Calculated properties

hP12-tungsten diboride (P6₃/mmc), neutral B-site vacancy (VB) (site 2 of 3), supercell size: 48 atoms, chemical potential limit: B-rich | revTPSS (remark: doubtful: it includes the strain energy of another functional's geometry) | defect formation energy: -0.25 eV
FeSe (P4/nmm), sheet, 2 layers | rev-vdW-DF2 (remark: doubtful) | work function: 4.58 eV; vs lab value: FeSe (P4/nmm): work function 5.05 eV (on the (001) face, by laser photoemission, on a cleaved crystal)
InGaO₃ (R3c) | DFT-PBE (remark: doubtful: it includes the strain energy of another functional's geometry) | energy of formation: -1.60 eV/atom
Ga3AsSb2 (P3m1), (11-20) surface, 4.2 Å film | DFT-PBE (remark: doubtful: it includes the strain energy of another functional's geometry) | surface energy: 0.37 J/m2
Sc2CSe (R-3m), (11-20) surface, 7.0 Å film | DFT-PBEsol | ionization energy: 4.03 eV
B₂NP (Cm), substitutional S impurity at the N site (SN) (site 2 of 3), sublattice concentration 1/6 | DFT-PBE | lattice constant a: 15.26 Å | lattice constant b: 2.979 Å | lattice constant c: 5.140 Å | mean distance from the doped site to its 4 nearest neighbours: 1.944 Å | change in volume per atom: 5.324 %
Cs₂LiGaH₄F₂ (C2/m) | DFT-PBE | calculated widest gap near the Fermi level: 2.633 eV | calculated gap between filled and empty levels: 2.633 eV
Ag₃Cu₃Sn₂ (Pm), substitutional Ni impurity at the Ag site (NiAg) (site 1 of 3), 16.7% Ni doping | DFT-PBEsol | density of states within about 0.4 eV of the Fermi level: 0.282 states/eV per atom